Crystal	Space group	Functional	Average volume per atom [Å³ per atom]	experiment
half-Heusler VFeSb	-	r2SCAN	16.7	-
Rb₂PtH₆	P3̄m1	r2SCAN	16.0	-
LiMg₈ScO₁₀	Cmmm	r2SCAN	9.4	-
KHgSbS₃	C2/c	r2SCAN+rVV10	26.4	volume = 26.51 Å³/atom (diffraction)
TbIr₂B₂	Fddd	r2SCAN	14.6	-
Pb₂CdF₆	P2₁/c	r2SCAN	16.3	-
CaLaCu₄	P6/mmm	r2SCAN	20.1	-
NiGaSb	R3̄m	r2SCAN	17.9	-
PrMg₄Zr	P4/nmm	r2SCAN	24.2	-
Th₂Pt₂In	P4/mbm	PBE	24.4	-
ThCl2F2	R-3m	r2SCAN+rVV10	24.8	-
KBiCo₂O₆	P312	r2SCAN	14.9	-
anatase (titanium dioxide)	-	r2SCAN+rVV10	11.3	volume = 11.17 Å³/atom (diffraction)
AcGaGe	Imma	r2SCAN	25.8	-
La₂NiI	Pnma	r2SCAN+rVV10	29.8	-
W9ZnC8	P-6m2	r2SCAN	11.0	-
Sr2MgH6	P-3	r2SCAN	12.2	-
ordered Zr₀.₅Ti₀.₅Co	Fm3̄m	r2SCAN	15.0	-
Ta₆AsSe₃	P2₁/m	r2SCAN	18.5	-
Na3BO3	P21/c	r2SCAN+rVV10	11.2	volume = 12.18 Å³/atom (diffraction)
CsNbO₃ (cesium niobate)	I4/mmm	r2SCAN+rVV10	19.5	CsNbO3 (P21/c): volume = 18.67 Å³/atom (diffraction)
GaAlO3	Pna21	r2SCAN	9.5	-
Ra₂BaTiO₅	I4/mcm	r2SCAN	18.7	-
Mg₃Rh₈Tl₄Sn₃	I4/mmm	r2SCAN	17.6	-
LuCu₂	I4/mmm	r2SCAN	16.3	-
Hg₃SiO₅	P2₁/m	r2SCAN+rVV10	14.4	-
ScSi (scandium monosilicide)	I4₁/amd	r2SCAN	18.0	-
CsSbO3	R-3	HSE06+D3	18.1	-
YTaC₂	R3̄m	r2SCAN	13.2	-
SrGeTeO₆	P312	r2SCAN+rVV10	13.3	volume = 13.34 Å³/atom (diffraction)
Ba3PdO	Pnma	r2SCAN+rVV10	29.4	-
MgSO₄ (magnesium sulfate)	Pnma	r2SCAN	11.3	volume = 11.39 Å³/atom (300 K, diffraction)